| formula | space group | system | theory | remark | result | experiment |
|---|---|---|---|---|---|---|
| lithium niobium oxide (LiNb$_2$O$_5$) | No. 62 | at the lattice parameters of LiV$_2$O$_5$ | GGA-PBEsol | doubtful: a missing or small moment may come from starting with too little spin, or none | N(E) within ~0.4 eV of E$_F$ 0.305 states/eV per atom | - |
| ordered MgCuSi$_{0.5}$Ge$_{0.5}$O$_4$ | No. 44 | - | GGA-PBEsol | - | N(E) within ~0.4 eV of E$_F$ 0.311 states/eV per atom; DOS spin polarization near E$_F$ -75.32 %; largest local magnetic moment (spin contribution) 0.599 μB | - |
| ordered Ta$_{0.5}$Nb$_{0.5}$VO$_4$ | No. 2 | nonmagnetic calculation | GGA-PBE | - | N(E) within ~0.4 eV of E$_F$ 0.767 states/eV per atom; total energy referenced to the ferromagnetically initialised calculation 436.4 meV per V atom | - |
| beta-Fe$_2$O$_5$P | - | - | GGA-PBEsol | - | N(E) within ~0.4 eV of E$_F$ 0.533 states/eV per atom; largest local magnetic moment (spin contribution) 3.700 μB | Fe2O5P (Pnma): ordered moment = 4.22 μB (for Fe, the larger of two iron sites, at 12.1 K) |
| sigma-phase AlTa$_2$ | - | - | r2SCAN+SOC | - | N(E) within ~0.4 eV of E$_F$ 0.584 states/eV per atom | - |
| rubidium silver fluoride (RbAgF$_3$) | No. 221 | initial symmetry I4/mcm | PBE+D3(BJ) | - | N(E) within ~0.4 eV of E$_F$ 0.259 states/eV per atom | - |
| B2NAs | P3m1 | - | LDA | doubtful | N(E) within ~0.4 eV of E$_F$ 0.192 states/eV per atom | - |
| ordered W$_{0.5}$Mo$_{0.5}$Se$_{0.75}$Te$_{1.25}$ | No. 6 | - | LDA | - | N(E) within ~0.4 eV of E$_F$ 0.309 states/eV per atom | - |